| formula | space group | case | method | calculated band gap [eV] | expt. |
|---|---|---|---|---|---|
| tetragonal Hf5Zn2Al | I4/mmm, no. 139 | lattice parameters set to Ti5Zn2Al values | DFT-HSE06 | 0.00 | - |
| wurtzite LiBr | P63mc, no. 186 | external pressure of 4.5 GPa | HSE06@PBE | 6.48 | LiBr (Fm-3m) at ambient pressure: band gap 7.6 eV |